formula; space group; theory; result; lab value
ruthenium monosilicide (RuSi); F-43m; HSE06; calculated smallest direct gap 0.580 eV; RuSi (P213): band gap = 0.31 eV (activated resistivity)
intermetallic SrCuGa; P6_3/mmc; HSE06; density of states within about 0.2 eV of the Fermi level 0.672 states/eV per atom; -